{"formula": "Ag2MnSe2O8", "sg": "C2/c", "xc": "PBE+U", "largest on-site spin moment [μ_B]": 4.630}
{"formula": "Cd2BaP2", "sg": "P-3m1", "case": "+1.6% biaxial strain parallel to (0001), zero out-of-plane strain", "xc": "PBE", "direction-averaged hole mass mh (harmonic mean) [m_0]": 0.154, "strain energy per atom [meV atom⁻¹]": 4.927, "average of the two in-plane principal stresses (tension taken as positive) [GPa]": 1.859}
{"formula": "Ca2MgZn3O6", "sg": "R3", "case": "-1% biaxial strain in the (0001) plane", "xc": "SevenNet-0 (machine-learned potential)", "strain energy per atom [meV atom⁻¹]": 1.165, "average of the two in-plane principal stresses (tension taken as positive) [GPa]": -1.354}
{"formula": "LuScSi2O7", "sg": "C2", "case": "+3.6% shear strain between [010] and [001]", "xc": "PBEsol", "nearest-neighbor distance averaged over all atoms [Å]": 1.723, "shortest Si nearest-neighbour distance [Å]": 1.632, "maximum distance from Si to its first-shell neighbors [Å]": 1.643}
{"formula": "Ta2NbN3", "sg": "P63/mmc", "xc": "PET-OMat-S (machine-learned potential)", "E_form [eV/atom]": -0.96}
{"formula": "HgZnI4", "sg": "P-4m2", "xc": "PBE+D3(BJ)", "calculated minimum vertical band gap [eV]": 1.552}
{"formula": "bismuth chromite", "sg": "R32", "case": "ε = -3% along [0001], all other strain components zero", "xc": "PBE0", "calculated band gap Eg [eV]": 2.81, "experiment": "unstrained BiCrO3 (monoclinic distorted perovskite, C2/c): band gap 1.4 eV (powder, soft X-ray emission and absorption)"}
{"formula": "Cu6PtRh", "sg": "P-6m2", "xc": "MACE-MPA-0 (machine-learned potential)", "c44 [GPa]": 40.39}